First-principles data

formula	space group	case	method	remark	result	experimental value
RhWV2	P4/mmm	-	PET-OMat-S (machine-learned potential)	-	elastic constant C44 74.10 GPa; Poisson's ratio (Hill average) 0.353; longitudinal speed of sound in a polycrystal 5.281 km/s; transverse speed of sound in a polycrystal 2.518 km/s; elastic Debye temperature 347.4 K	-
BiRuNb	F-43m	-	PET-MAD-S 1.6 (machine-learned potential)	-	bulk modulus 166 GPa	-
PtPdTe3Se	Cm	-	HSE06+D3(BJ)	-	calculated band gap 0.00 eV	-
MoRh3Zn2	P4/mmm	-	PET-OMat-S (machine-learned potential)	-	shear modulus (Hill average) 85.94 GPa; Young's modulus (Hill average) 224.6 GPa; elastic constant C11 314.1 GPa; elastic constant C12 110.9 GPa; elastic constant C13 165.6 GPa; elastic constant C33 234.3 GPa	-
Al2AgRu2Ti	Cmmm	-	DFT-r2SCAN	-	electron-phonon coupling constant λ 0.340; electrons' mean free path at 300 K 7.007 nm	-
ordered ZnS0.5Se0.5	P-4m2	-	r²SCAN-L	-	volume 21.3 Å³ per atom	-
AgP2	P21/c	-	DFT-PBEsol	-	volume 18.3 Å³ per atom	volume 18.76 Å³/atom (diffraction)
Cu3Ba2P	Pmm2	-	DFT-HSE06	-	density of states within about 0.2 eV of the Fermi level 0.363 states/eV per atom	-
ordered AgBr0.75Cl0.25	Amm2	-	HSEsol	doubtful: it includes the strain energy of another functional's geometry	energy of mixing from AgCl and AgBr in the P42/mnm structure 1.563 meV/atom	-
WC-type MoN	P-6m2	-	DFT (LDA)	without LO-TO splitting	top optical phonon 521 cm⁻¹	-
CuCrSe2	R3m	at 10 GPa	PBEsol+DMFT	-	largest lasting moment of a d shell in the paramagnet 3.117 μB; largest instantaneous moment of a d shell 3.362 μB	-
In2S3	R-3c	-3% biaxial strain in the (11-20) plane	PBEsol+D3	-	volume 21.4 Å³ per atom	unstrained In2S3 (R-3c): volume 21.83 Å³/atom (diffraction)
Fe2NbZr	P4/mmm	-	DFT-PBEsol	doubtful	net moment 0.26 μB per atom	-
double perovskite TaAlSr2O6	Fm-3m	+3% biaxial strain in the (110) plane, other dimensions held	DFT-r2SCAN	-	static permittivity 35.8	unstrained TaAlSr2O6 (Fm-3m): static permittivity 12
MgFePt2	P4/mmm	+1% biaxial strain in the (001) plane	DFT-PBEsol	-	volume 14.5 Å³ per atom	-
TaTiCSe2	P3m1	-	DFT (LDA)	-	calculated band gap 0.00 eV	-
W2CrSe4Te2	P3m1	-	rVV10	not the ground state; doubtful; without LO-TO splitting	top optical phonon 324 cm⁻¹	-
V2H	C222	-	DFT-r2SCAN	-	volume 9.7 Å³ per atom	-
Sr3TiAl2O9	P-3m1	+1% biaxial strain in the (0001) plane	MACE-MPA-0 (machine-learned potential)	without LO-TO splitting	top optical phonon 658 cm⁻¹	-
LiNa2SbSe4	I-4	on the lattice of Na2LiPSe4	rMGGAC	-	calculated smallest direct gap 2.106 eV	-
Al4CuPtIr2	C222	-	HSE12s	-	density of states within about 0.2 eV of the Fermi level 0.242 states/eV per atom	-
Li2MgCl4	Cmmm	-	BLYP	-	mean electronic relative permittivity 2.810; long-wavelength refractive index (mean over directions) 1.676	-
ordered Zr0.75Ti0.25AuAl	C2/m	-	DFT-r2SCAN	doubtful: the cell and its end members may not have kept one structure	energy of mixing from TiAuAl and ZrAuAl in the P63/mmc structure 0.779 meV/atom	-
Zn4AuTi	P6/mmm	-	rMS-RPBEl	-	volume 15.2 Å³ per atom	-
Zn2Mg2BeTe5	R3m	+2.4% uniaxial strain along [1-100]	DFT-r2SCAN	-	volume 29.7 Å³ per atom	-
SiPtO4	Cmmm	-	DFT-r2SCAN	-	energy of formation -1.67 eV per atom	-
AlB4N5	I-4m2	-	GFN1-xTB (tight binding)	-	shear modulus (Hill average) 222.5 GPa; Young's modulus (Hill average) 534.2 GPa; elastic constant C11 669.8 GPa; elastic constant C12 65.26 GPa; elastic constant C13 165.0 GPa	-
AlAgLaSr	F-43m	on the lattice of SrLaAgSn	LAK	-	density of states within about 0.2 eV of the Fermi level 0.727 states/eV per atom; mean Fermi velocity 3.850 10⁵ m/s	-
Ti6W3Ni2Pd	Immm	-	HSEsol	-	density of states within about 0.4 eV of the Fermi level 0.381 states/eV per atom	-
ZrRuFeSn	F-43m	+1.6% uniaxial strain along [110]	DFT-r2SCAN	without LO-TO splitting	top optical phonon 230 cm⁻¹	-
TaZrCN	R3m	-	optB88-vdW	-	density of states within about 0.2 eV of the Fermi level 0.305 states/eV per atom; mean Fermi velocity 7.364 10⁵ m/s	-
Zn3Se2Te	Imm2	-	B3LYP	-	volume 26.1 Å³ per atom	-